Simulation summary

When trigonal BiCo2O6 in P-31m is calculated with r2SCAN+U, the volume per atom is 10.2 A^3/atom.
We ran PBEsol+DMFT at 600 K with a fixed double counting on cubic Co2MnGe in Fm-3m and found that its magnetic-ion contribution to the states at the poorer edge of the DMFT gap (0 if there is no gap or a wide band sets it) is 0.00 % and its average long-lived magnetic moment of the Mn atoms from DMFT is 3.40 μ_B.
We ran r²SCAN on tetragonal ordered BeSe0.5S0.5 in P-4m2 and found that its magnetic moment per atom is 0.00 μ_B/atom.
Experimentally, NpO2 (Fm-3m) has a density of 11.11 g/cm³ (cubic). When cubic NpO2 in Fm-3m is calculated with r²SCAN, the calculated density is 11.17 g cm⁻³, the energy above the convex hull of competing phases is -146 meV per atom and the cohesive energy Ec is 7.04 eV per atom.
We ran r2SCAN+rVV10 on BaSrMgAs2 in Cmc21 and found that its rigidity modulus is 26 GPa and its Young's modulus of elasticity is 65 GPa.
We ran r2SCAN+rVV10 on the orthorhombic MgGeN2(100) surface and found that its γ_surf is 2.02 J m-2.
We ran r²SCAN on SrSi6N8 in Imm2 and found that its bulk elastic modulus is 162 GPa.
Experimentally, Lu2Mn2O7 (Fd-3m) has a saturation moment per atom of 0.4727 μB (powder, 5 K, magnetization versus field). We ran HSE on pyrochlore Lu2Mn2O7 and found that its maximum magnetic moment on an individual atom is 2.68 μ_B, its saturation magnetic polarisation Js is 0.60 T and its energy by which FM order is favored over the best competing order is 6 meV per magnetic atom.
When triclinic YNb2O5N in P1 is calculated with r²SCAN, the calculated density is 5.55 g cm⁻³, the energy above the convex hull of competing phases is 59 meV per atom and the cohesive energy Ec is 6.91 eV per atom.
We ran r²SCAN on the (110) surface of Co2ZnGe in Fm-3m and found that its γ_surf is 1.49 J m-2.
When the orthorhombic Zr2ZnIn3(010) surface in Cmmm is calculated with r²SCAN, the γ_surf is 1.19 J m-2.
When tetragonal KNaLaNbO5 in P4/nmm is calculated with r²SCAN, the magnetic moment per atom is 0.00 μ_B/atom.
When monoclinic Cu2GeTeS2 in Cc is calculated with r²SCAN, the magnetic moment per atom is 0.00 μ_B/atom.
We ran r2SCAN, initial state alone on Y12Ni6Pb in Im-3 (element: Ni) and found that its average Ni 2p3/2 binding energy in the initial-state approximation is 852.62 eV and its largest initial-state Ni 2p3/2 core-level shift between any two sites is 0.00 eV.
We ran r²SCAN on the (100) surface of FePd6Au in P4/mmm and found that its γ_surf is 1.69 J m-2.
When the trigonal Sn3Te2S(10-12) surface in P-3m1 is calculated with r2SCAN+rVV10, the γ_surf is 0.31 J m-2.